Simulation summary

Formula & Symmetry & System & measured & Method & Remark & Result \\
\hline
tetragonal TiCoIrAl & P4$_{2}$22, #93 & - & - & r²SCAN & - & N(E) within ~0.4 eV of E$_{F}$ 0.307 states/eV per atom; spin polarisation in the vicinity of the Fermi level 74.53 %; maximum local spin moment 1.335 μB \\
tetragonal MnAuZn$_{6}$ & P4/mmm, #123 & spins ferromagnetic & - & PBEsol & - & V/N 13.9 Å^3/atom \\
monoclinic YAlCl$_{6}$ & C2, #5 & - & - & r²SCAN+D3(BJ) & - & V/N 25.8 Å^3/atom \\
zinc-blende Si$_{0.5}$Sn$_{0.5}$ & - & +0.75% biaxial strain in the (111) plane & - & GW (G0W0@r²SCAN) & - & calculated smallest direct gap 1.220 eV \\
orthorhombic Ca$_{2}$SnO$_{4}$ & Pbam, #55 & +2% biaxial strain in the (100) plane & unstrained Ca2SnO4 (Pbam): volume 13.02 Å³/atom (diffraction) & PET-MAD-S 1.6 (machine-learned potential) & - & V/N 13.4 Å^3/atom \\
ZrIrSn & P-62m & - & - & HSE06 & - & calculated bandgap energy 0.00 eV \\
SrCrF4 & I4/mcm & spins ferromagnetic & - & PBEsol & - & net magnetization 0.67 μ_B/atom \\
CaCuCl6 & R-3 & - & - & GAM & doubtful: it includes the strain energy of another functional's geometry & formation energy -0.75 eV per atom \\
orthorhombic RuAgPtNiAl$_{4}$ & Pmmm, #47 & - & - & PET-OMat-S (machine-learned potential) & - & compression modulus 159 GPa \\
Cs2Cu2HfTe4 & C222 & - & - & HSE06 & - & optical absorption threshold at 10 per micron 2.805 eV; reflectivity R(λ = 589 nm) 21.67 %; index of refraction n for 589 nm light 2.742; imaginary refractive index (589 nm) 0.003; index of refraction n for 193 nm light 2.067; imaginary refractive index (193 nm) 1.466 \\
trigonal Ti$_{3}$Al$_{3}$CN$_{5}$ & P3m1, #156 & - & - & r²SCAN & - & formation energy -1.49 eV per atom \\
orthorhombic ordered Ge$_{0.75}$Si$_{0.25}$ & Imm2, #44 & - & - & HSE06 & - & calculated smallest direct gap 0.720 eV \\